CaF2-type NiSi2, P = 6 GPa by GFN1-xTB (tight binding) => atomic volume 14.2 Å³ per atom [observed: NiSi2 (Fm-3m) at ambient pressure: volume = 13.17 Å³/atom (diffraction)]